Calculated properties

DFT-PBEsol run on LuN [F-43m] finished: volume = 16.3 Å³/atom; vs lab value: LuN (Fm-3m): volume = 13.53 Å³/atom (diffraction)
DFT (LDA) run on AgYGe2S4 [P2/m] (remark: without LO-TO splitting) finished: top optical phonon = 299 cm-1
DFT-HSE06 run on Ag3Ga [Pm-3m] finished: lowest optical phonon at the zone centre (negative if imaginary) = 85.15 cm⁻¹
DD-r2SCANH run on Hf3S4Se2 [Cm] finished: calculated band gap = 1.77 eV
HSEsol run on NiCu5Pt2 [I4/mmm], under biaxial strain of +1% in the (100) plane (remark: doubtful: the average over energy may be far from the value at the Fermi level itself, and can even change the other way) finished: density of states within about 0.2 eV of the Fermi level = 0.347 states/eV per atom
PET-OMat-S (machine-learned potential) run on ordered Ba0.5Sr0.5MgSi [P4mm] finished: volume = 27.3 Å³/atom
DFT-PBEsol run on ScYAs [P4/nmm] (remark: without LO-TO splitting) finished: top optical phonon = 282 cm-1
DFT-PBEsol run on Sc3CoN [Pm-3m] finished: energy of formation = -0.77 eV/atom
HSEsol run on Y2Hf2RuIr3 [I4mm] finished: density of states within about 0.4 eV of the Fermi level = 0.299 states/eV per atom, energy of mixing from YHfIr2 and YHfRu2 in the P4/mmm structure = -20.66 meV/atom
optB88-vdW run on VTl2F6 [Fm-3m], [111] axis strained uniaxially by +1.6% finished: spin polarisation near the Fermi level = 100 %, largest spin moment on one atom = 0.954 μB
DFT-HSE06 run on RhPt2Zn [P4/mmm] finished: lowest optical phonon at the zone centre (negative if imaginary) = 111.4 cm⁻¹
DFT-r2SCAN run on orthorhombic barium silicide, [001] axis strained uniaxially by +0.5% finished: lattice constant a = 9.030 Å, lattice constant b = 6.746 Å, lattice constant c = 11.66 Å, density = 3.620 g/cm³, mean distance to the nearest neighbour = 2.734 Å, shortest distance from Si to its first shell of neighbours = 2.386 Å; vs lab value: BaSi2 (Pnma): a = 8.92, b = 6.75, c = 11.57 Å (diffraction, on the paper's own axes); unstrained BaSi2 (orthorhombic BaSi2 type, Pnma): density = 3.68 g/cm³